formula; space group; system; method; remark; result; measured
Ag4Cd2SiGeS8; Pm; (001)-plane biaxial strain: -2%; PBEsol; -; CBM effective mass 0.15 m_e; -
Sc5AgS8; F-43m; (111)-plane biaxial strain: -1%; SevenNet-l3i5 (machine-learned potential); -; atomic volume 22 Å³ per atom; -
MnCo3; P-6m2; -; PBEsol; doubtful; "uniaxial magnetocrystalline anisotropy constant Ku (positive for easy axis) 0.441 MJ/m³; local orbital moment on the most magnetic species 0.041 Bohr magnetons; Poisson's ratio from the Hill-averaged bulk and shear moduli 0.263; longitudinal wave speed cL in a polycrystal 6.645 km/s; vt (polycrystal) 3.768 km/s; Debye temperature from elastic constants 576.8 K"; -
CdCuZn2O4; P2/m; at 8 gigapascals; PBEsol; -; N(E) within ~0.2 eV of EF 0.452 states/eV per atom; -
rhombohedral graphite (carbon); R-3m; uniaxially strained by +1.5% along [11-20], zero transverse strain; r²SCAN+rVV10; -; "average distance from each atom to its closest neighbor 1.421 Å; shortest C–X distance (X in the first shell) 1.421 Å; largest C–ligand distance in the first coordination shell 1.433 Å"; -
MnCo3Al2; P4/mmm; -; SevenNet-l3i5 (machine-learned potential); -; atomic volume 12 Å³ per atom; -
C4Cl4S3; P-1; at 3 gigapascals; r²SCAN+D3(BJ); -; calculated band-gap energy 1.7 eV; -
V5Ru4Co; P4/mmm; -; r²SCAN; -; "lattice parameter a 2.994 Å; lattice constant c 14.77 Å; density 9.009 g/cm3; average distance from each atom to its closest neighbor 2.565 Å; shortest Co–X distance (X in the first shell) 2.521 Å; largest Co–ligand distance in the first coordination shell 2.994 Å"; -
Rh2PbAs; Pmc2_1; -; HSE12; -; N(E) within ~0.2 eV of EF 0.152 states/eV per atom; -
L21 MnCo2Al; -; -; PBEsol; -; bulk elastic modulus 215 GPa; -
HfS3 (hafnium trisulfide); Cmcm; (010)-plane biaxial strain: -1%; HSE06+D3; -; "calculated Eg^dir 1.748 eV; total energy per atom referenced to zero strain 2.271 meV atom⁻¹; mean in-plane stress σ∥ (positive = tensile) -1.616 GPa"; HfS3 (monoclinic ZrSe3-type, P21/m): smallest direct gap 2.3 eV (nanostructure, UV-vis-NIR absorption)
Ta2WGe2; P4/mbm; (001)-plane biaxial strain: +3%; PBEsol; -; "N(E) within ~0.2 eV of EF 0.603 states/eV per atom; total energy per atom referenced to zero strain 26.10 meV atom⁻¹; mean in-plane stress σ∥ (positive = tensile) 8.071 GPa"; -